Simulation summary

| compound | symmetry | system | method | remark | result | experiment |
|---|---|---|---|---|---|---|
| AlN(110) surface | F-43m | 4.6 Å film | DFT-r2SCAN | - | mean nearest-neighbor separation 1.816 angstrom; extent of the slab's atomic coordinates along the surface normal 3.071 angstrom; minimum nearest-neighbour distance 1.783 angstrom | - |
| Cd3S2Se | Cm | bismuth replacing selenium (Bi_Se) (site 1 of 2), 25% Bi | DFT-HSE06 | doubtful: a missing or small moment may come from starting with too little spin, or none | computed widest gap in the density of states around EF 0.498 eV; computed energy gap between occupied and unoccupied states 0.000 eV; total magnetic moment per cell 0.000 μB; maximum site-projected spin moment 0.000 μB | - |
| MoTaSe4 | P-6m2 | - | vdW-DF2 | - | density of electronic states g(E) within roughly 0.4 eV on either side of the Fermi level 0.371 states/eV per atom | - |
| antifluorite Mg2Ge | Fm-3m | (111) surface, 3.7 Å film | DFT-PBEsol | - | ionization potential 3.5 eV | - |
| Zn5SSe3Te | Imm2 | - | DFT-PBE | doubtful | orientationally averaged effective hole mass (harmonic average) 0.289 mₑ | - |
| GeSi5N8 | I-4 | oxygen replacing nitrogen (O_N) (next to 1 Ge and 2 Si), 1 in 16 | DFT-PBEsol | - | total magnetic moment per cell 0.999 μB; maximum site-projected spin moment 0.331 μB | - |
| MgCo2S4 | Fd-3m | I substituting for S, 1 in 16 | rSCAN | doubtful: it includes the strain energy of another functional's geometry | substitution energy 1.8 eV | - |
| MnCaF4 | I4/mcm | indium replacing calcium (In_Ca), 1 in 4 | DFT-PBE | - | unit-cell parameter a 5.502 angstrom; c-axis lattice parameter 10.91 angstrom; ⟨d⟩ from the doped site to its 8 NNs 2.459 angstrom; lattice volume change on a per-atom basis 2.512 % | - |
| TiAs | P6_3/mmc | phosphorus replacing arsenic (P_As) (site 2 of 2), 1 in 16 | DFT-PBE | - | density of electronic states g(E) within roughly 0.4 eV on either side of the Fermi level 0.560 states/eV per atom | - |
| tetradymite-type Bi2SeTe2 | R-3m | sheet, 3 layers | PBE+D3 | - | electron affinity (EA) 4.7 eV | - |
| Sn2GeSi | R3m | - | vdW-DF2 | - | density of electronic states g(E) within roughly 0.4 eV on either side of the Fermi level 0.045 states/eV per atom | - |
| PtPdS2 | I4_122 | - | DFT-PBEsol | - | G_VRH 26.41 GPa; Young's modulus (Voigt–Reuss–Hill average) 74.22 GPa; max. Γ phonon freq. (computed cell) 448.1 cm-1; PtS–PdS mixing energy (P42/mmc endmembers as reference) -0.811 meV atom⁻¹; Poisson's ratio (Voigt–Reuss–Hill average) 0.405 | - |
| Zn2MgO3(11-20) surface | P3m1 | 9.7 Å film | HSE06@PBE | - | computed electronic band gap 3.4 eV | Zn2MgO3 (alloy, P63mc): band gap = 3.99 eV (film, optical transmission) |
| Al2AsP(11-20) surface | P3m1 | 7.9 Å film | HSE06@PBE | - | computed electronic band gap 2.5 eV | - |
| WHfO4(010) surface | Cmmm | 13.9 Å film | WC | - | work function Φ 3.4 eV | - |
| CoAgO2 | R-3m | - | DFT-PBE | - | computed electronic band gap 0.4 eV | - |